Calculations on A-type gadolinium sesquioxide (-3.6% biaxial (101̄0) strain at constant perpendicular cell length) with HSE yield a net spin moment of 2.8 Bohr magnetons per atom.

Calculations on cubic Bi1 In1 Sn1 (F4̄3m, no. 216) with PET-OMAD-S (machine-learned potential) yield an atomic volume of 31 Å³/atom.

With GGA-PBEsol, we obtain for CrB-type scandium monosilicide (Cmcm, no. 63) (remark: without LO-TO splitting) a highest Γ-point phonon frequency of 399 cm^-1.

Calculations on orthorhombic Ag1 Mg1 Sr2 (Amm2, no. 38) (in the Sr₂AgZn lattice) with r²SCAN yield a density of states within about 0.2 eV of the Fermi energy of 0.711 states/eV per atom, a mean Fermi speed of 4.275 10⁵ m/s, an orientationally averaged unscreened plasma frequency of 3.782 eV and an orientation-averaged ρλ product of 19.13 10⁻¹⁶ Ω m².

With SG4, we obtain for Pb4CdSTe4 (R-3m) (at 6 GPa) (remark: doubtful: the gap is so narrow that the bands may be crossed or inverted) a calculated bandgap energy of 0.1 eV.

Calculations on K2TeO3 (P321) with MACE-MPA-0 (machine-learned potential) yield an atomic volume of 21 Å³/atom. In the lab, K2TeO3 (P-3) shows a volume of 20.11 Å³/atom (diffraction).

Calculations on Cd5MgS4Te2 (Pmm2) with GGA-PBEsol yield an electron effective mass of 0.11 m0.

With r²SCAN, we obtain for trigonal Cs1 O6 Sb1 Te1 (P312, no. 149) a formation energy of -1.5 eV per atom.

With vdW-DF, we obtain for tetragonal Au5 Sc1 (P4/mmm, no. 123) (remark: doubtful: it relaxed to a cell whose proportions differ from the given one's by over 8%) a formation energy of -0.4 eV per atom.

Calculations on tetragonal Ge4 Hf3 Ta4 Ti1 (I4mm, no. 107) with DFT-LDA yield a density of states within about 0.4 eV of the Fermi energy of 0.454 states/eV per atom.

With r²SCAN+D3(BJ)-ATM, we obtain for LiVS3 (Cm) a lowest zone-center optical phonon frequency (negative if imaginary) of 111.2 cm^-1, a mean clamped-ion dielectric constant of 6.108 and a directionally averaged long-wavelength refractive index of 2.471.

Calculations on orthorhombic F4 La1 Lu3 Te4 (Imm2, no. 44) with r²SCAN+D3(BJ)-ATM yield an electron effective mass of 0.29 m0.

With MACE-MPA-0+D3(BJ) (machine-learned potential), we obtain for triclinic Cd3 Cs2 S8 Zr2 (P1̄, no. 2) a formation energy of -1.1 eV per atom.

With DFT-LDA, we obtain for trigonal As1 Rb1 Sn1 (P3m1, no. 156) an electron effective mass of 0.16 m0.

Calculations on monoclinic Cs2 S1 Se3 Sr1 Zn2 (Cm, no. 8) with r²SCAN+rVV10 yield a calculated smallest direct gap of 2.324 eV.

Calculations on monoclinic As1 Ga1 In3 P3 (Pm, no. 6) ((001) biaxial strain, ε = -2.25%) with DFT-LDA yield a calculated smallest direct gap of 0.438 eV.

With MACE-MPA-0 (machine-learned potential), we obtain for cubic Au1 N1 Zr3 (Pm3̄m, no. 221) a bulk elastic modulus of 141 GPa.

Calculations on triclinic Hf1 S3 Se3 Zr2 (P1, no. 1) with SCAN+rVV10 yield an atomic volume of 24 Å³/atom.

With HSE, we obtain for orthorhombic Be1 Pb1 Sn1 Te3 (Imm2, no. 44) (remark: doubtful: it includes the strain energy of another functional's geometry) a formation energy of -0.1 eV per atom.

Calculations on tetragonal Bi1 O1 P1 Sr4 (I4mm, no. 107) with GGA-PBEsol yield a shear modulus (VRH average) of 28.47 GPa, a VRH-averaged elastic modulus E of 70.34 GPa, a c11 of 87.62 GPa, a c12 of 27.84 GPa and a c13 of 22.67 GPa.

Calculations on rhombohedral Ga1 In3 P3 Sb1 (R3m, no. 160) (+3% uniaxial strain parallel to [11̄00]) with r²SCAN+SOC yield an E_strain of 6.782 meV atom⁻¹ and a uniaxial stress (tension positive) of 2.757 GPa.

With SCAN+rVV10, we obtain for orthorhombic B3 N2 P1 (Imm2, no. 44) ((100) biaxial strain, ε = -1%) an E_strain of 3.922 meV atom⁻¹ and a direction-averaged in-plane stress σip (positive for tension) of -7.951 GPa.

Calculations on CdO (Fm-3m) (+0.8% biaxial strain in the (001) plane) with LAK yield an E_strain of 0.767 meV atom⁻¹ and a direction-averaged in-plane stress σip (positive for tension) of 1.408 GPa.

Calculations on tetragonal Ag1 Ni1 Sc2 (P4/mmm, no. 123) with GGA-PBEsol yield an orientation-averaged ρλ product of 9.043 10⁻¹⁶ Ω m², a resistivity–mean free path product in the basal plane of 9.119 10⁻¹⁶ Ω m², a ρ × λ parallel to the c axis of 8.896 10⁻¹⁶ Ω m², a Hill-averaged Poisson ratio of 0.338, a vL (polycrystal) of 4.957 km/s and a transverse sound velocity vt of the polycrystalline aggregate of 2.455 km/s.

Calculations on tetragonal Pb1 Sn4 (I4/m, no. 87) with GGA-PBEsol yield a lowest zone-center optical phonon frequency (negative if imaginary) of 50.30 cm^-1.

Calculations on 1T-titanium disulphide (P3̄m1, no. 164) (+1.12% shear deformation between [112̄0] and [11̄00]) with r²SCAN+D3(BJ)-ATM yield an E_strain of 0.464 meV atom⁻¹ and a σ_shear of 0.685 GPa.

With GGA-PBEsol, we obtain for rhombohedral Br1 Ca2 Cu1 O2 (R3̄m, no. 166) a formation energy of -2.2 eV per atom.

Calculations on monoclinic Al5 As1 N2 P1 Sb1 (Cm, no. 8) with GGA-PBEsol yield a mean first-shell distance at the Al site of 2.101 Å.

Calculations on trigonal As1 In3 N1 P1 (P3m1, no. 156) with GGA-PBEsol yield an atomic volume of 23 Å³/atom.

With HISS, we obtain for orthorhombic platinum monoboride (Cmcm, no. 63) (in the NiB lattice) a density of states within about 0.2 eV of the Fermi energy of 0.125 states/eV per atom.

With r²SCAN, we obtain for tetragonal F2 O1 Se2 Sr2 Zn2 (I4/mmm, no. 139) (in the Ba₂Zn₂OSe₂F₂ lattice) an average nearest-neighbour interatomic distance of 2.456 Å and an average Sr-site bond length (4 nearest neighbors) of 2.545 Å.

Calculations on tetragonal Mg2 O5 Zn3 (I4/mmm, no. 139) with GGA-PBEsol yield a lowest zone-center optical phonon frequency (negative if imaginary) of 102.6 cm^-1, a mean κ_lat (T = 300 K) of 12.75 W m-1 K-1, a lattice thermal conductivity κ⊥ (normal to c) at 300 K of 13.65 W m-1 K-1 and an average κL at 300 K (isotopically pure) of 12.94 W m-1 K-1.